Calculated properties

Task: estimate the SevenNet-0 (machine-learned potential) result for Pb$_{2}$LaBiO$_{6}$ in C2/m, no. 12 (cell parameters taken from Ba$_{2}$LaBiO$_{6}$).
Answer: incompressibility 78 GPa

Q: What does N12 give for Ba$_{2}$MnZn$_{2}$As$_{2}$O$_{2}$ in I4/mmm, no. 139 (FM ordering)?
A: The density of states within about 0.4 eV of the Fermi energy is 0.316 states/eV per atom, the spin polarization near the Fermi level is -67.53 % and the maximum spin magnetic moment on a single atom is 3.909 μ_B.

Q: What does LDA give for VGe$_{2}$ (vanadium digermanide) in Fddd, no. 70?
A: The density of states within about 0.2 eV of the Fermi energy is 0.745 states/eV per atom.

Q: What does r²SCAN give for α-NiMoO4 in C2/m (+1.6% biaxial strain in the (100) plane)?
A: The net magnetic moment μ is 0.33 μB/atom.

Q: What does PET-MAD-S 1.6 (machine-learned potential) give for Ca$_{5}$Bi$_{2}$O$_{2}$ in P4/mmm, no. 123 (+2.4% (001) biaxial strain)?
A: The strain energy is 10.61 meV per atom and the direction-averaged in-plane stress σ$_{ip}$ (positive for tension) is 2.798 GPa.

Q: What does SG4 give for Zr$_{4}$TaC$_{3}$N$_{2}$ in R$\bar{3}$m, no. 166?
A: The calculated band gap is 0.00 eV.

Task: estimate the PBEsol result for La3AgN3 in P4/mmm.
Answer: density of states within about 0.2 eV of the Fermi energy 0.307 states/eV per atom, Voigt–Reuss–Hill shear modulus 63.19 GPa, polycrystalline Young's modulus (Hill) 161.4 GPa, C$_{11}$ 195.7 GPa, C$_{12}$ 89.52 GPa and C$_{13}$ 64.66 GPa

Task: estimate the PET-MAD-S 1.6+D3(BJ) (machine-learned potential) result for InGeTe$_{3}$ in R$\bar{3}$, no. 148.
Answer: enthalpy of formation -0.28 eV/atom

Q: What does PBEsol give for InGaMgO$_{4}$ in R3m, no. 160 (biaxially strained by +1.6% in the (0001) plane, cell otherwise fixed) (remark: doubtful)?
A: The hole eff. mass (directional harmonic avg.) is 2.988 m0.

Q: What does r²SCAN give for BaCaSnBiO$_{6}$ in F$\bar{4}$3m, no. 216 (at 3 GPa)?
A: The cell volume per atom is 14.7 Å3/atom.

Q: What does PBEsol give for CeNi in Cmcm, no. 63 ([010] axis strained uniaxially by -0.5%)?
A: The density of states within about 0.2 eV of the Fermi energy is 2.174 states/eV per atom, the ⟨v$_{F}$⟩ is 1.649 10⁵ m/s, the strain energy is 0.075 meV per atom and the uniaxial stress (+ tensile, − compressive) is -0.147 GPa.

Task: estimate the HSE12 result for K$_{2}$HgSiSe$_{4}$ in I$\bar{4}$2m, no. 121.
Answer: calculated E$_{g}$^dir 3.249 eV and hole eff. mass (directional harmonic avg.) 1.103 m0

Measurements on V2O5 (Pmmn) find a volume of 12.91 Å³/atom (diffraction).
Task: estimate the MACE-MPA-0+D3(BJ) (machine-learned potential) result for beta-V2O5 in P21/m.
Answer: cell volume per atom 11.7 Å3/atom

Task: estimate the rVV10 result for C$_{28}$H$_{24}$N$_{2}$O$_{4}$S$_{4}$ in P$\bar{1}$, no. 2 (remark: doubtful: the cell isn't fully relaxed).
Answer: calculated E$_{g}$^dir 1.215 eV

Measurements on CO2 (Pa-3) at ambient pressure find a volume of 14.82 Å³/atom (150 K, diffraction).
Task: estimate the rVV10 result for CO$_{2}$ (carbon dioxide) in Pbcn, no. 60 (at 3 GPa).
Answer: cell volume per atom 12.0 Å3/atom

Task: estimate the PBEsol result for ZnY$_{2}$GeN$_{4}$ in I$\bar{4}$2m, no. 121.
Answer: cell volume per atom 14.5 Å3/atom

Q: What does MACE-MPA-0 (machine-learned potential) give for Ti$_{2}$Ru in P$\bar{3}$m1, no. 164?
A: The enthalpy of formation is -0.48 eV/atom.

Experiment gives Cr3Se4 (monoclinic, NiAs-related, C2/m) a density of 5.818 g/cm³ (X-ray density, X-ray diffraction).
Task: estimate the PBEsol result for Cr$_{3}$Se$_{4}$ in P$\bar{1}$, no. 2.
Answer: unit cell dimension a 3.481 angstrom, b-axis lattice constant 6.257 angstrom, c-axis length 6.652 angstrom, ρ$_{calc}$ 6.303 g/cm^3, ⟨d$_{NN}$⟩ 2.466 angstrom and shortest Cr–neighbor distance in the first coordination shell 2.437 angstrom

Task: estimate the r²SCAN result for Au$_{6}$ZnGa in Cmmm, no. 65.
Answer: enthalpy of formation -0.08 eV/atom

Q: What does AM05 give for Ti$_{2}$SnN in P6$_{3}$/mmc, no. 194?
A: The density of states within about 0.2 eV of the Fermi energy is 0.750 states/eV per atom.

Task: estimate the PBEsol result for In$_{2}$Ga$_{2}$NAs$_{3}$ in P3m1, no. 156.
Answer: cell volume per atom 22.4 Å3/atom

Q: What does PBEsol give for Ge in P43212?
A: The calculated band gap is 0.41 eV.

Q: What does PET-OMat-S (machine-learned potential) give for Ru$_{3}$WGe$_{4}$ in R3, no. 146?
A: The C$_{44}$ is 56.90 GPa, the ν$_{H}$ is 0.326, the longitudinal wave velocity of the polycrystalline aggregate is 5.000 km s⁻¹, the polycrystalline transverse sound velocity is 2.541 km s⁻¹ and the θ$_{D}$^el is 343.7 K.

Task: estimate the LDA result for TaNbIr6 in P-6m2.
Answer: density of states within about 0.2 eV of the Fermi energy 0.358 states/eV per atom